Simulation summary

MnAl (manganese aluminum) (C2/m)
functional: DFT-r2SCAN
formation enthalpy: -0.30 eV atom⁻¹
lab value: MnAl (phase not stated): formation enthalpy -43.4 kJ/mol

Y5Ru3 (P63/mcm)
functional: DFT-PBEsol
formation enthalpy: -0.27 eV atom⁻¹

AlW2B2 (I-4m2)
functional: DFT-r2SCAN
formation enthalpy: -0.33 eV atom⁻¹

Nb2HfC3 (P-3m1)
functional: DFT-r2SCAN
formation enthalpy: -0.80 eV atom⁻¹

HfAlNaO4 (Pnma)
functional: DFT-HSE06
formation enthalpy: -3.04 eV atom⁻¹

Ga5Cu2Ni (R-3m)
functional: DFT-r2SCAN
formation enthalpy: -0.19 eV atom⁻¹

Bi16Ge2Si10O47(O2) (P1)
functional: DFT-HSE06
formation enthalpy: -1.89 eV atom⁻¹

ZrSnSeS2 (Pnma)
functional: r2SCAN+rVV10
formation enthalpy: -1.25 eV atom⁻¹

KSc3S5 (Pnma)
functional: r2SCAN+rVV10
formation enthalpy: -2.12 eV atom⁻¹

GaCoMo (F-43m)
functional: DFT-r2SCAN
formation enthalpy: -0.08 eV atom⁻¹

Al6Os (Cmcm)
functional: DFT-r2SCAN
formation enthalpy: -0.30 eV atom⁻¹

KNa2BiO4 (C2/m)
functional: r2SCAN+rVV10
formation enthalpy: -1.52 eV atom⁻¹

Ag3AlO4 (P-43n)
functional: DFT-r2SCAN
formation enthalpy: -1.04 eV atom⁻¹

Zn9Pd9Si2 (P2_1/c)
functional: DFT-r2SCAN
formation enthalpy: -0.50 eV atom⁻¹

Cu3NiMgK2F2 (P4/nmm)
functional: DFT-r2SCAN
formation enthalpy: -1.24 eV atom⁻¹

Hf3Pb7O20 (Cmmm)
functional: r2SCAN+rVV10
formation enthalpy: -1.84 eV atom⁻¹

Y2GeTe4 (R-3m)
functional: r2SCAN+D4
formation enthalpy: -1.13 eV atom⁻¹

Fe6Co3Pd (P4/mmm)
functional: DFT-r2SCAN
formation enthalpy: -0.14 eV atom⁻¹

In2MgLi4GeTe4S4 (P-42m)
functional: DFT-r2SCAN
formation enthalpy: -0.92 eV atom⁻¹

TiHf2O6 (P4_2/mnm)
functional: r2SCANh
formation enthalpy: -3.63 eV atom⁻¹

Ta3TcS6 (P6322)
functional: DFT-r2SCAN
formation enthalpy: -1.16 eV atom⁻¹

Ir6Ru4Sb11Te9 (P1)
functional: r2SCAN+rVV10
formation enthalpy: -0.41 eV atom⁻¹

orthorhombic BeSiN2 (Pna21)
functional: r2SCANh
formation enthalpy: -1.42 eV atom⁻¹

Be4ZnSe5 (P2_1)
functional: r2SCAN+rVV10
formation enthalpy: -0.91 eV atom⁻¹

Cd3AsCl3 (Pnma)
functional: r2SCAN+rVV10
formation enthalpy: -0.96 eV atom⁻¹

TaMoO4 (I41md)
functional: DFT-HSE06
formation enthalpy: -2.42 eV atom⁻¹

Ga2ZnP4H4 (I-4)
functional: HSEsol
formation enthalpy: -0.26 eV atom⁻¹

KCdCl3 (Pnma)
functional: r2SCAN+rVV10
formation enthalpy: -1.82 eV atom⁻¹
lab value: formation enthalpy -844.7 kJ/mol, or -1.751 eV/atom (298 K, quoted from Glushko's handbook)

Ca2BaH6 (P4/nmm)
functional: DFT-r2SCAN
formation enthalpy: -0.63 eV atom⁻¹

V7Ba16RbI48 (P-1)
functional: r2SCAN+U+rVV10
formation enthalpy: -1.65 eV atom⁻¹

Sn2ZnHgP4 (I-42m)
functional: DFT-HSE06
formation enthalpy: -0.13 eV atom⁻¹

KZrBi (I4/mmm)
functional: r2SCAN+rVV10
formation enthalpy: -0.40 eV atom⁻¹